DFT results

Within vdW-DF-cx, Ti2CuAg3 (P-6m2) (-0.75% biaxial strain in the (11-20) plane) is found to have an atomic volume of 15.5 Å3/atom.
Ag1 Au1 Zr2 (Cmmm) was studied in MS-PBEl, where its atomic volume equals 19.4 Å3/atom.
Within PET-MAD-S 1.6 (machine-learned potential), elemental tantalum (Im-3m) is found to have an atomic volume of 18.1 Å3/atom. In experiments on it, the volume is 18.01 Å³/atom (diffraction).
Within hybrid DFT (HSE06), HfAgZn2 (Fm-3m) is found to have an atomic volume of 16.8 Å3/atom.
O2 Sc1 Sn1 (R-3m) was studied in SOGGA, where its atomic volume equals 14.6 Å3/atom.
Within PET-MAD-S 1.6 (machine-learned potential), La2 S1 Te1 (R3m) is found to have an atomic volume of 29.7 Å3/atom.
Within DFT-PBEsol, O4 Sb1 Y1 (P2_1/c) is found to have an atomic volume of 13.0 Å3/atom.
Within BEEF-vdW, Cu4 Li1 Sc1 (F-43m) is found to have an atomic volume of 14.6 Å3/atom.
Within MACE-MPA-0 (machine-learned potential), Au2 Ca1 In1 (I4/mmm) is found to have an atomic volume of 21.9 Å3/atom.
Pb5 S4 Te1 (R-3m) ((11-20)-plane biaxial strain: +2%) was studied in PET-OMat-S (machine-learned potential), where its atomic volume equals 29.3 Å3/atom.
Within DFT (r2SCAN), Ni4 Pd1 Sc1 (F-43m) (uniaxially strained by -3% along [110]) is found to have an atomic volume of 12.4 Å3/atom.
Within hybrid DFT (HSE06), S1 Sn6 Te5 (P-3m1) is found to have an atomic volume of 30.7 Å3/atom.
Within DFT (LDA), N1 Zr2 (R-3m) is found to have an atomic volume of 15.7 Å3/atom.
Within DFT (LDA), K2 Na2 S3 Se1 Zr1 (Cm) (remark: doubtful: the cells may differ in a second way, such as a distortion that only some of them made, so their differences needn't come from the stated change) is found to have an atomic volume of 32.5 Å3/atom.
Within SCAN+rVV10, Ge2 Si1 Sn1 (Pmm2) (uniaxially strained by -1.6% along [100]) is found to have an atomic volume of 24.3 Å3/atom.
Within PET-OMAD-S (machine-learned potential), ZrMg2Ga (I4/mmm) is found to have an atomic volume of 20.1 Å3/atom.